DFT results

Al1 As2 Ga3 N2 in P3m1, trigonal / PET-MAD-S 1.6 (machine-learned potential) / lowest optical phonon at the zone centre (negative if imaginary) 58.03 cm⁻¹
kawazulite (Bi2Te2Se), shear strain of +5.4% between the [11-20] and [1-100] directions / DD-r2SCANH / calculated smallest direct gap 0.572 eV; vs observed: unstrained Bi2Te2Se (kawazulite, rhombohedral tetradymite-type, R-3m): band gap = 0.3 eV (single crystal, 295 K, infrared reflectance with Kramers-Kronig analysis)
hcp Au, initially HCP / GAM / density of states within about 0.2 eV of the Fermi level 0.292 states/eV per atom / mean Fermi velocity 13.54 10⁵ m/s / Drude plasma energy (mean over directions) 8.740 eV / Drude plasma energy (in the basal plane) 8.784 eV / Drude plasma energy (along c) 8.652 eV / resistivity times mean free path, ρλ (mean over directions) 8.911 10⁻¹⁶ Ω m²; vs observed: Au (Fm-3m): plasma energy = 8.83 eV (optical constants), plasma energy = 9 eV (Drude, interband term separate), plasma energy = 8.7 eV
Zr3S2Se4 in P-3m1, +1% biaxial strain in the (0001) plane / HSE06+D3(BJ) / volume 23 Å³/atom
Sr2CaInO in P4/mmm / MS-PBEl / volume 27 Å³/atom
LiHSe in Ama2 / HSE / formation energy -0.7 eV/atom
Cl6 Hf1 Li2 in R-3, rhombohedral / HSE06+D3 (remark: without LO-TO splitting) / highest zone-center phonon frequency 334 cm-1
Mg1 O6 Pt2 Zn1 in R3, rhombohedral / GGA-PBEsol / bulk modulus 206 GPa
TiMoRu in P4/nmm / rev-vdW-DF2 / density of states within about 0.2 eV of the Fermi level 0.757 states/eV per atom
Al2 In1 O6 Sc1 in P-3m1, trigonal / HSE / lattice constant a 3.235 Å / lattice constant c 11.66 Å / density 4.867 g/cm³ / mean distance to the nearest neighbour 1.921 Å
Cl2 F2 In1 K1 in P4/mmm, tetragonal / HSE06+BSE / binding energy of the lowest direct exciton 0.974 eV / reflectance at 589 nm 7.347 % / refractive index at 589 nm 1.744
K1 Lu1 Te2 in R-3m, rhombohedral / AM05 / mean electron effective mass 0.43 m_e
Co2 Cu3 Ni1 Sn6 in R-3, rhombohedral / HSE / density of states within about 0.4 eV of the Fermi level 0.401 states/eV per atom
r-BN in R3m, -1% uniaxial strain along [11-20] / LDA / energy relative to the unstrained cell 2.434 meV/atom / uniaxial stress, positive in tension -8.887 GPa
Be3 Cd2 S1 Te4 in Cm, monoclinic / r²SCAN / hole mass (harmonic mean over directions) 0.391 m_e / highest zone-centre vibration of the computed cell 513.9 cm⁻¹ / energy of mixing from Be5STe4 and Cd5STe4 in the Imm2 structure 59.94 meV/atom
GaAlPSb in Pmm2, +1% biaxial strain in the (010) plane / r²SCAN / volume 25 Å³/atom